{"formula": "Li₄Sc₂Nb₂C₃", "sg": "No. 164", "xc": "r2SCAN", "maximum on-site magnetic moment [Bohr magnetons]": 0.11, "magnetization [T]": 0.04, "magnitude of the spin polarization at the Fermi level [%]": 1, "energy gain of the FM state over the most stable alternative spin configuration [meV per magnetic atom]": 18.2}
{"formula": "K₄Mn₃F₁₂", "sg": "No. 65", "xc": "PBE", "maximum on-site magnetic moment [Bohr magnetons]": 3.64, "magnetization [T]": 0.00, "energy gain of the FM state over the most stable alternative spin configuration [meV per magnetic atom]": -34.3}
{"formula": "Gd₄TiO₄Se₄", "sg": "No. 12", "xc": "PBE", "theoretical minimum direct energy gap [eV]": 0.51, "measured": "band gap = 0.38 eV (polycrystal, transport gap)"}
{"formula": "Eu₂BeH₆", "sg": "No. 5", "xc": "r2SCAN", "theoretical band gap Eg [eV]": 0.0}
{"formula": "NaCaP", "sg": "Pnma", "xc": "r²SCAN+rVV10", "magnetization M [μB/atom]": 0.0}
{"formula": "Ca₃PN", "sg": "No. 221", "xc": "HSE06", "theoretical minimum direct energy gap [eV]": 1.63}
{"formula": "LaCoRu2B2", "sg": "Cmmm", "xc": "r2SCAN", "volumetric mass density [g/cm^3]": 9.08, "energy relative to competing phases [meV atom⁻¹]": 99, "cohesion energy [eV/atom]": 6.00, "total DOS at the Fermi energy [per eV per atom]": 0.56}
{"formula": "Tl₂CuSbSe₃", "sg": "No. 198", "xc": "r²SCAN+rVV10", "V/N [Å3/atom]": 28}
{"formula": "Rb₃Mn₄F₁₂", "sg": "No. 47", "xc": "r2SCAN", "formation energy per atom [eV/atom]": -3.0}
{"formula": "KMo₂Cl₇", "sg": "No. 5", "xc": "r2SCAN", "formation energy per atom [eV/atom]": -1.4}
{"formula": "Cs₂YbHgF₆", "sg": "No. 225", "xc": "r2SCAN", "theoretical minimum direct energy gap [eV]": 0.13}
{"formula": "MnOF", "sg": "No. 88", "xc": "r2SCAN", "magnetization M [μB/atom]": 0.0}
{"formula": "TiCoRuGe", "sg": "No. 216", "xc": "r2SCAN", "modulus of elasticity in shear [GPa]": 83, "E-modulus [GPa]": 220}
{"formula": "Rb₂Mn₂O₃(SeO₃)₂", "sg": "No. 160", "xc": "PBE+U", "theoretical minimum direct energy gap [eV]": 1.56}
{"formula": "hexagonal nickel selenide", "xc": "r2SCAN", "volumetric mass density [g/cm^3]": 7.08, "energy relative to competing phases [meV atom⁻¹]": -13, "cohesion energy [eV/atom]": 3.94, "measured": "density = 7.2 g/cm³ (hexagonal, 298 K); NiSe (phase not stated): cohesive energy = 728 kJ/mol (heats of formation)"}
{"formula": "K₂Si₅S₁₁", "sg": "No. 1", "xc": "r²SCAN+rVV10", "V/N [Å3/atom]": 24}
{"formula": "Li₇Fe₄O₁₂", "sg": "No. 1", "xc": "r²SCAN+U", "formation energy per atom [eV/atom]": -1.7}
{"formula": "ScVBO₄", "sg": "No. 62", "xc": "r2SCAN", "theoretical minimum direct energy gap [eV]": 1.97}
{"formula": "Ti₇Rh₂B₁₀", "sg": "No. 65", "xc": "PBE", "volumetric mass density [g/cm^3]": 5.72, "energy relative to competing phases [meV atom⁻¹]": 8, "cohesion energy [eV/atom]": 6.83, "total DOS at the Fermi energy [per eV per atom]": 0.35}
{"formula": "NiMn₂VO₆", "sg": "No. 2", "xc": "r²SCAN+rVV10", "V/N [Å3/atom]": 10}
{"formula": "YbAuBi", "sg": "P63mc", "xc": "r²SCAN+rVV10", "magnetization M [μB/atom]": 0.0}
{"formula": "CsRb2Au(N3)2", "sg": "P4/nbm", "xc": "r²SCAN+rVV10", "volumetric mass density [g/cm^3]": 4.34, "energy relative to competing phases [meV atom⁻¹]": 31, "cohesion energy [eV/atom]": 3.73}
{"formula": "La₄Ag₆O₄Se₅", "sg": "No. 139", "xc": "PBE", "formation energy per atom [eV/atom]": -1.7}
{"formula": "Mg₃SiO₄F₂ norbergite", "xc": "r2SCAN", "magnetization M [μB/atom]": 0.0}